First-principles data

TiTa5Ru6 (P2/m), -3% equibiaxial strain in (010) by PBE => calculated bandgap 0.00 eV
CdMnSeTe (R-3m) by LDA => volume per atom 20.8 Å³/atom
LiC (Immm), +2% equibiaxial strain in (010) by PBEsol+D3(BJ) => volume per atom 11.3 Å³/atom [experiment: unstrained LiC (Immm): volume 11.99 Å³/atom (diffraction)]
LaGaO3 (Pm-3m) by PBEsol => lattice parameter along the a axis 3.866 Å, volumetric mass density 7.374 g/cm³, avg. NN distance r_NN 2.093 Å, shortest Ga nearest-neighbor distance 1.933 Å [experiment: LaGaO3 (perovskite, Pnma): density 7.208 g/cm³ (from unit-cell volume)]
HfTa3Si4 (Pmm2) by PET-MAD-S 1.6 (machine-learned potential) (remark: doubtful: it relaxed to a cell whose proportions differ from the given one's by over 8%) => formation energy -0.30 eV per atom
4H-ZnSe (P63mc) by GLLB-SC => calculated minimum direct energy gap 2.391 eV [experiment: ZnSe (zincblende, F-43m): band gap 2.7 eV (298 K)]
GeSiO4 (F-43m) by PBEsol => volumetric mass density 2.412 g/cm³, avg. NN distance r_NN 1.628 Å
BePbSeS (Pmm2) by SevenNet-l3i5 (machine-learned potential) (remark: without LO-TO splitting) => highest-frequency Γ mode without LO–TO splitting 521 cm⁻¹
TiTaO4 (Cmmm) by WC => net magnetic moment μ 0.11 μ_B/atom
MnCrF4 (Cmmm) by MACE-MPA-0 (machine-learned potential) => volume per atom 13.5 Å³/atom
ZnCl2 (C2/m) by PET-OMat-S (machine-learned potential) (remark: doubtful: it includes the strain energy of another functional's geometry) => formation energy -1.25 eV per atom [experiment: ZnCl2 (Pna21): formation enthalpy -415.1 kJ/mol (at 298 K)]
Fe3Co2Ni7 (Pmm2), +2.4% biaxial strain in the (001) plane by PBEsol => N(E) within ~0.4 eV of E_F 0.853 states/eV per atom, near-E_F spin polarization -53.64 %, maximum local spin moment 2.851 Bohr magnetons, strain energy 9.636 meV atom⁻¹, average in-plane stress (tensile positive) 5.949 GPa
Zr2GeSiO8 (Cmm2) by PBEsol => volume per atom 10.6 Å³/atom
Ti2SiN4 (Cc) by PBEsol => calculated minimum direct energy gap 1.422 eV
Sn2GeS6, 2D sheet by PBEsol => electron affinity (EA) 5.37 eV
cubic perovskite RbPbCl3 (Pm-3m) by PBE => calculated minimum direct energy gap 2.188 eV